Compound & Symmetry & System & Functional & Remark & Result & measured \\
\hline
indium(II) selenide (InSe) & C2/m, #12 & - & PET-MAD-S 1.6+D3(BJ) (machine-learned potential) & - & V/N 27 Å3/atom & - \\
Mg$_{3}$La$_{3}$Pt$_{2}$Pd & P-62m, #189 & +1% biaxial strain in the (0001) plane & r2SCAN & - & length of lattice vector a 7.780 angstrom; length of lattice vector c 4.093 angstrom; mass per unit volume 7.633 g cm⁻³; average nearest-neighbor distance 2.930 angstrom; d$_{min}$(Mg–first shell) 2.740 angstrom; longest Mg–X distance (X = first-shell neighbor) 3.499 angstrom & - \\
NbNi$_{4}$ & R-3m, #166 & - & r²SCAN+rVV10 & - & DOS within ~0.2 eV of E$_{F}$ 1.162 states/eV per atom; degree of spin polarisation around E$_{F}$ -58.86 %; highest spin moment of any atom 0.829 Bohr magnetons & - \\
CuSiO3 & R-3 & - & PET-OMat-S (machine-learned potential) & doubtful: the cell is unstable against strain in DFT & elastic constant C$_{11}$ 302.2 GPa; elastic constant C$_{12}$ 208.3 GPa; elastic constant C$_{13}$ 91.70 GPa; elastic constant C$_{33}$ 272.8 GPa; elastic constant C$_{44}$ -104.8 GPa & - \\
Ti$_{2}$PtAl$_{3}$ & R-3m, #166 & - & PBEsol & - & V/N 15 Å3/atom & - \\
MnV$_{5}$B$_{8}$ & C2, #5 & -1.5% biaxial strain in the (100) plane & r2SCAN & - & DOS within ~0.4 eV of E$_{F}$ 0.353 states/eV per atom; degree of spin polarisation around E$_{F}$ 3.69 % & - \\
Mg$_{6}$Ir$_{2}$Ag & P-3m1, #164 & - & HSE06 & - & lowest zone-centre optic mode frequency (negative when imaginary) 49.83 cm^-1 & - \\
cobalt digermanide (CoGe$_{2}$) & I4/mcm, #140 & - & r2SCAN & - & V/N 14 Å3/atom & - \\
Pt$_{2}$Ni$_{3}$Al$_{5}$ & C2/m, #12 & - & r²SCAN+SOC & - & DOS within ~0.2 eV of E$_{F}$ 0.377 states/eV per atom & - \\
MoWTe$_{4}$ & P-6m2, #187 & - & rev-vdW-DF2 & - & computed lowest direct bandgap 0.924 eV & - \\
Cd$_{3}$MgS$_{2}$Te$_{2}$ & Pmm2, #25 & - & BLYP+D3 & - & conduction-band effective mass 0.11 m_e & - \\
LaIr$_{2}$Zn$_{2}$ & I4/mmm, #139 & +5.4% shear strain between [100] and [001] & BLYP & - & computed E$_{g}$ 0.0 eV & - \\
C7H8N2O2 & P-1 & - & r²SCAN+D3(BJ) & - & V/N 9 Å3/atom & volume 10.10 Å³/atom (223 K, diffraction) \\
CaIr2Ga2 & P4/mbm & - & PET-MAD-S 1.6 (machine-learned potential) & without LO-TO splitting & highest Γ-point phonon frequency 298 cm^-1 & - \\
CdZnSi$_{2}$O$_{6}$ & P3m1, #156 & - & PBEsol & - & photon energy at which the absorption coefficient reaches 10 μm⁻¹ 2.760 eV; reflectivity at 589 nm 15.77 %; refractive index n (λ = 589 nm) 2.305; optical constant k at λ = 589 nm 0.148; refractive index n (λ = 193 nm) 2.240; optical constant k at λ = 193 nm 0.576 & - \\
C14H14N4O4 & P-1 & at 0.5 GPa & r²SCAN+rVV10 & - & computed E$_{g}$ 1.9 eV & - \\